Calculated properties

orthorhombic GePt was studied in PET-OMat-S (machine-learned potential), where its volume per atom equals 16.8 Å^3/atom. Experiment gives it a volume of 16.14 Å³/atom (diffraction). tetragonal Al2InN4Y [I-4m2] was studied in PET-MAD-S 1.6 (machine-learned potential) (remark: without LO-TO splitting), where its highest Γ-point phonon frequency equals 661 cm-1. tetragonal MgNi4O8Sr [I-4m2] (FM ordering) was studied in AM05, where its magnetic moment equals 0.28 Bohr magnetons per atom. Within GLLB-SC, monoclinic Al7As6Ga2P3 [Cm] is found to have an orientationally averaged effective hole mass (harmonic average) of 0.286 mₑ. CdZn3SSe3 [R3m] (-2% uniaxial strain along [1-100]) was studied in Stillinger-Weber (force field), where its volume per atom equals 23.1 Å^3/atom. trigonal Co3Ge4Ni4 [P3m1] was studied in GGA-PBEsol, where its average DOS within approximately ±0.4 eV of the Fermi level equals 0.838 states/eV per atom. monoclinic AgCs2CuO2 [C2/m] was studied in GGA-PBEsol, where its orientationally averaged effective hole mass (harmonic average) equals 0.755 mₑ, its Hill shear modulus equals 5.87 GPa, its Young's modulus (Voigt–Reuss–Hill average) equals 16.16 GPa, its Poisson's ratio (Hill) equals 0.377 and its aggregate compressional wave velocity VP equals 2.498 km s⁻¹. Within PET-MAD-S 1.6+D3(BJ) (machine-learned potential), trigonal Se [P3221] (+2% biaxial strain in the (0001) plane, other dimensions held) (remark: doubtful: it relaxed to a cell whose proportions differ from the given one's by over 8%) is found to have an elastic strain energy of 1.181 meV/atom and an average in-plane stress (σxx + σyy)/2 (tensile > 0) of 0.314 GPa. HfWTi2C4 [C2/m] (+5.4% shear strain between [100] and [010]) was studied in r2SCAN meta-GGA, where its average DOS within approximately ±0.2 eV of the Fermi level equals 0.289 states/eV per atom, its elastic strain energy equals 22.49 meV/atom and its stress in shear equals 12.51 GPa. Within GFN1-xTB (tight binding), Mo3VS8 [Pmm2] (remark: doubtful: it relaxed to a cell whose proportions differ from the given one's by over 8%) is found to have a volume per atom of 17.2 Å^3/atom. HfWTi2O8 [P-4m2] (+1% biaxial strain in the (110) plane) was studied in GGA-PBE, where its volume per atom equals 12.7 Å^3/atom. Within optB86b-vdW, AuCu3-type Ga3Sc is found to have an aggregate compressional wave velocity VP of 4.573 km s⁻¹, a transverse elastic wave velocity in the polycrystal of 2.517 km s⁻¹ and a Debye temperature (elastic) of 324.7 K. Within DFT-LDA, monoclinic AgNiPdZn [Cm] is found to have an average DOS within approximately ±0.2 eV of the Fermi level of 0.627 states/eV per atom and an average band velocity magnitude at EF of 4.302 10⁵ m/s. Ge2SbAsTe5 [P3m1] (+1% biaxial strain in the (0001) plane, other dimensions held) was studied in PBE0@PBE, where its calculated energy band gap equals 0.94 eV. Within GGA-PBE, rhombohedral FeNi3 [R-3m] is found to have a volume per atom of 11.1 Å^3/atom. In experiments on FeNi3 (Pm-3m), the volume is 11.14 Å³/atom (diffraction). Within GGA-PBE, orthorhombic BaCaHf2O6 [Amm2] (remark: doubtful) is found to have an orientationally averaged effective hole mass (harmonic average) of 2.024 mₑ. sinoite (N2OSi2) was studied in SCAN, where its calculated energy band gap equals 5.38 eV. Within GGA-PBEsol, sphalerite-type CdTe is found to have a volume per atom of 34.2 Å^3/atom. When it is measured, the volume is 34.01 Å³/atom (diffraction). L10 NiFe [P4/mmm] (+0.75% biaxial strain in the (001) plane) was studied in GGA-PBEsol, where its calculated energy band gap equals 0.00 eV. Within GGA-PBE, NiAs-type MoN [P6_3/mmc] (ε_[1-100] = +2%, uniaxial) (remark: doubtful: the k-mesh, or the interpolation on it, may be too coarse) is found to have an average DOS within approximately ±0.2 eV of the Fermi level of 0.483 states/eV per atom and an average band velocity magnitude at EF of 6.697 10⁵ m/s. Within PET-OMat-S (machine-learned potential), KCrF3 [C2/m] (-2.4% biaxial strain in the (001) plane) is found to have an elastic strain energy of 6.271 meV/atom and an average in-plane stress (σxx + σyy)/2 (tensile > 0) of -2.797 GPa. Within GGA-PBE, cubic C4NbTa3 [Pm-3m] is found to have a volume per atom of 11.2 Å^3/atom. cubic Br6Cs2Se [Fm-3m] (under biaxial strain of +1% in the (001) plane) was studied in r²SCAN+D3(BJ)-ATM, where its elastic strain energy equals 0.433 meV/atom and its average in-plane stress (σxx + σyy)/2 (tensile > 0) equals 0.196 GPa. Within GGA-PBE, FeGa2Te4 [P-42m] (at 6 GPa) is found to have a max. atomic spin moment ms of 2.916 μB.